DFT results

orthorhombic NbVW (No. 74), point defect Vac_V⁰, supercell size: 36 atoms / SOGGA11 / N(E) within ~0.4 eV of E_F 0.750 states/eV per atom
hexagonal TbH3O3 (No. 176) / PBEsol / length of lattice vector a 6.284 Å / lattice parameter c 3.508 Å / crystal density 5.813 g/cm³ / nearest-neighbor distance averaged over all atoms 1.180 Å / smallest interatomic separation 0.976 Å; vs observed: a = 6.315, c = 3.603 Å, density = 5660 kg/m³, or 5.66 g/cm³ (hexagonal)
tetragonal SrLa2Ag (No. 99) / HSE06 / computed VBM–CBM gap 0.00 eV
monoclinic PbSnS2 (No. 14), free-standing 2D crystal, 1 monolayer / MACE-MPA-0 (machine-learned potential) (remark: doubtful: it includes the strain energy of another functional's geometry) / E_form -0.45 eV atom⁻¹
L12 TiAl3 (Pm-3m), (111) surface, 11.4 Å film / PBEsol / work function Φ 4.48 eV
orthorhombic LaAu3Al3 (No. 59) / r²SCAN / mean atomic volume 19.5 A^3/atom
monoclinic Sc4Rh2CoPd (No. 12) / PBEsol / mean atomic volume 16.1 A^3/atom
rhombohedral GeSb2Te4 (No. 160), point defect Ti_Sb (site 1 of 2), 1 in every 8 substituted / r2SCANh (remark: doubtful: the moment doesn't fit the electron count, so bands are partly filled on this k-mesh) / computed widest DOS gap near the Fermi level E_F 0.287 eV / computed energy separation between the highest filled and lowest empty states 0.000 eV / net spin magnetic moment per cell 1.5 μB / largest on-site spin moment 1.109 μB